Au (Fm-3m), under biaxial strain of +3% in the (111) plane by N12 → volume 17.8 Å³/atom [experiment: unstrained Au (Fm-3m): volume 16.88 Å³/atom (293 K, diffraction)]
Cu2Al2SeS3 (C2) by SOGGA → volume 18.6 Å³/atom
ordered Ga0.5Al0.5Sb (P2/m) by LDA → volume 28.5 Å³/atom
MgInI2Cl (P4/mmm) by PBEsol → volume 31.7 Å³/atom
Zr2MoPd (P4/mmm) by HISS → volume 18.5 Å³/atom
Pd4Au (C2/m) by vdW-DF3-opt1 → volume 15.3 Å³/atom
CoIr7 (Fm-3m) by r2SCAN → volume 13.9 Å³/atom
K2ThBr6 (P-31m) by HSE06+D3(BJ) → volume 37.7 Å³/atom
CaAu2SiSTe3 (Cm) by AM05 → volume 27.9 Å³/atom
Ca2IrRhN2 (Pmmm) by PET-MAD-S 1.6 (machine-learned potential) → volume 16.4 Å³/atom
CaMgPH (R-3m), -1% biaxial strain in the (11-20) plane by MACE-MPA-0 (machine-learned potential) → volume 18.3 Å³/atom
GaAl2As2Sb (Imm2), under biaxial strain of +1.2% in the (010) plane by PBEsol → volume 25.2 Å³/atom
CaNiN (P4_2/mmc) by LDA → volume 13.8 Å³/atom [experiment: volume 14.98 Å³/atom (diffraction)]
ordered Zr0.5Hf0.5Ga3 (P4/mmm) by SOGGA → volume 16.5 Å³/atom
ZrCu2Ga (Fm-3m) by LDA → volume 14.1 Å³/atom
Ga4AlBN6 (R3), at 2 GPa by PET-OMAD-S (machine-learned potential) → volume 10.1 Å³/atom